Calculated properties

Crystal, Space group, Theory, Remark, Result, experimental value
rock-salt yttrium arsenide, -, SevenNet-l3i5 (machine-learned potential), -, Hill-averaged shear modulus G_H 39.85 GPa; isotropic Young's modulus in the Voigt–Reuss–Hill (VRH) scheme 101.8 GPa; elastic constant C11 161.5 GPa; elastic constant C12 33.10 GPa; elastic constant C44 28.68 GPa, -
Mg₃ZnN, "Pm-3m, #221", PET-OMat-S (machine-learned potential), -, Hill-averaged shear modulus G_H 49.55 GPa; isotropic Young's modulus in the Voigt–Reuss–Hill (VRH) scheme 121.5 GPa; elastic constant C11 127.2 GPa; elastic constant C12 47.39 GPa; elastic constant C44 57.28 GPa, -
In3GaN4, Pm-3m, PET-OMAD-S (machine-learned potential), -, Hill-averaged shear modulus G_H 106.5 GPa; isotropic Young's modulus in the Voigt–Reuss–Hill (VRH) scheme 266.4 GPa; elastic constant C11 281.2 GPa; elastic constant C12 127.2 GPa; elastic constant C44 132.3 GPa; ν_VRH 0.251, -
ordered Mg₀.₅Zn₀.₅O, "P3m1, #156", DFT (LDA), -, Hill-averaged shear modulus G_H 44.74 GPa; isotropic Young's modulus in the Voigt–Reuss–Hill (VRH) scheme 121.8 GPa; elastic constant C11 217.2 GPa; elastic constant C12 127.3 GPa; elastic constant C13 111.3 GPa, -
Zr2PtNi, P4/mmm, EAM (force field), doubtful: it relaxed to a cell whose proportions differ from the given one's by over 8%, Hill-averaged shear modulus G_H 39.10 GPa; isotropic Young's modulus in the Voigt–Reuss–Hill (VRH) scheme 107.1 GPa; elastic constant C11 163.9 GPa; elastic constant C12 110.0 GPa; elastic constant C13 130.5 GPa; elastic constant C33 164.8 GPa, -
Zr2CO, R-3m, MACE-MPA-0 (machine-learned potential), -, Hill-averaged shear modulus G_H 101.3 GPa; isotropic Young's modulus in the Voigt–Reuss–Hill (VRH) scheme 264.1 GPa; elastic constant C11 357.4 GPa; elastic constant C12 163.4 GPa; elastic constant C13 147.1 GPa; elastic constant C33 385.1 GPa, -
In₂BP₂As, "Imm2, #44", MACE-MPA-0 (machine-learned potential), -, "Hill-averaged shear modulus G_H 26.68 GPa; isotropic Young's modulus in the Voigt–Reuss–Hill (VRH) scheme 70.62 GPa; ν_VRH 0.324; hardness (Vickers, empirical estimate) 4.028 GPa; polycrystalline longitudinal sound velocity 4.643 km s⁻¹; isotropic aggregate V_S 2.371 km s⁻¹", -
B2 LiAg, -, PET-MAD-S 1.6 (machine-learned potential), -, Hill-averaged shear modulus G_H 13.45 GPa; isotropic Young's modulus in the Voigt–Reuss–Hill (VRH) scheme 36.46 GPa; elastic constant C11 46.75 GPa; elastic constant C12 39.82 GPa; elastic constant C44 30.19 GPa; ν_VRH 0.356, -
wurtzite gallium phosphide, "P6₃mc, #186", PET-OMAD-S (machine-learned potential), -, Hill-averaged shear modulus G_H 44.38 GPa; isotropic Young's modulus in the Voigt–Reuss–Hill (VRH) scheme 111.7 GPa; elastic constant C11 141.3 GPa; elastic constant C12 53.40 GPa; elastic constant C13 34.93 GPa; elastic constant C33 165.2 GPa, "GaP (F-43m): shear modulus 55.3 GPa (isotropic average of measured elastic constants), Young's modulus 140 GPa"
Fe₃Rh₃AsP₂, "Pm, #6", MACE-MPA-0 (machine-learned potential), -, Hill-averaged shear modulus G_H 61.34 GPa; isotropic Young's modulus in the Voigt–Reuss–Hill (VRH) scheme 165.9 GPa, -
CTiO₄, "F-43m, #216", AM05, -, Hill-averaged shear modulus G_H 35.31 GPa; isotropic Young's modulus in the Voigt–Reuss–Hill (VRH) scheme 97.60 GPa; elastic constant C11 168.8 GPa; elastic constant C12 122.9 GPa; elastic constant C44 47.13 GPa, -
cubic strontium titanate, -, DFT-PBEsol, -, Hill-averaged shear modulus G_H 116.8 GPa; isotropic Young's modulus in the Voigt–Reuss–Hill (VRH) scheme 289.7 GPa; elastic constant C11 349.8 GPa; elastic constant C12 104.0 GPa; elastic constant C44 112.9 GPa, "shear modulus 115 GPa, Young's modulus 285 GPa, C11 317.6 GPa (cubic perovskite, single crystal, 295 K), C12 103 GPa (cubic perovskite), C44 127 GPa (cubic)"